Calculated properties

According to DFT-r2SCAN, Zn2HfGeO6 (P2_1/c, no. 14) has a volume of 13 Å3/atom.
At the AFQMC on cohesion (against r²SCAN+rVV10) level, BeAlAsTe (Pmn2_1, no. 31) shows an AFQMC correction to the cohesive energy of -0.13 eV per atom.
According to r²SCAN+rVV10, Rb2CrS2 (Immm, no. 71) has a theoretical density of 3.55 g/cm³, a signed distance to the hull of all other phases (positive above) of -15 meV per atom and a cohesive energy Ec of 3.48 eV per atom.
According to DFT-PBEsol, alpha-quartz silicon(IV) oxide has a formation energy of -2.9 eV per atom. Experimentally, SiO2 (P3221) has a formation enthalpy of -910.6 kJ/mol, or -3.146 eV/atom (298.15 K, CODATA key value).